We ran r²SCAN on orthorhombic barium indium oxide (space group #46) (biaxially strained by +1% in the (001) plane, cell otherwise fixed) and found that its mean NN distance is 2.231 Å, its minimum distance from O to its nearest neighbors is 2.059 Å and its longest center-to-vertex distance in the O coordination polyhedron is 2.348 Å. When monoclinic Ba1 Cd2 Cs2 Se4 (space group #12) is calculated with PBEsol, the V/N is 34.2 Å³/atom. When tetragonal Co2 Fe3 Mn3 Pd2 (space group #99) is calculated with PET-OMat-S (machine-learned potential), the compression modulus is 165 GPa. When cubic strontium titanium oxide (space group #221) (+4.5% shear, axes [001] and [110]) is calculated with PBEsol, the median optical transition energy is 5.448 eV, the elastic strain energy is 8.541 meV/atom and the shearing stress is 5.141 GPa. We ran PBEsol+DMFT on NbTi2O6 (space group P42/mnm) and found that its max. long-lived d moment (PM state) is 0.202 μ_B, its largest instantaneous d-shell magnetic moment is 1.398 μ_B and its quasi-particle mass in units of the bare band mass is 1.266. We ran r²SCAN+D3(BJ) on face-centered cubic argon (at a pressure of 3 GPa) (remark: doubtful) and found that its direction-averaged hole mass mh (harmonic mean) is 1.683 m₀. We ran r²SCAN on In2Al3N3P2 (space group R3m) (+3% uniaxial strain along [0001]) and found that its DOS within ~0.2 eV of EF is 0.080 states/eV per atom, its elastic strain energy is 10.21 meV/atom and its stress along the uniaxial loading direction (positive for tension) is 6.995 GPa. When hexagonal Ir1 S2 Tl1 (space group #194) is calculated with BEEF-vdW, the c33 is 55.07 GPa, the c44 is 13.81 GPa, the Poisson's ratio νH in the Hill approximation is 0.346, the polycrystalline longitudinal sound velocity is 3.172 km s⁻¹, the shear sound speed (polycrystalline) is 1.540 km s⁻¹ and the Debye temperature derived from elastic moduli is 185.6 K. We ran PBEsol on Co3Pd5 (space group P4/mmm) (-3% biaxial strain in the (001) plane) and found that its V/N is 12.8 Å³/atom. When pyrite-type silicon diphosphide is calculated with r²SCAN, the ρ_calc is 3.196 g/cc, the mean NN distance is 2.232 Å, the lattice parameter along the a axis is 5.720 Å and the average distance from the Si site to its 6 nearest neighbors is 2.406 Å. Experiment gives it a = 5.681 Å (diffraction). We ran PBEsol+DMFT on orthorhombic Co2 S1 (space group #63) (at a pressure of 2 GPa) and found that its max. long-lived d moment (PM state) is 0.311 μ_B, its largest instantaneous d-shell magnetic moment is 1.496 μ_B and its quasi-particle mass in units of the bare band mass is 1.628. When Heusler Co2MnGa (space group Fm-3m) (+3.6% biaxial strain in the (001) plane) is calculated with PBEsol, the magnetic moment per atom is 1.03 μB/atom. In experiments on unstrained Co2MnGa (L21 full Heusler (Cu2MnAl type), Fm-3m), the saturation moment per atom is 1.012 μB (magnetometry).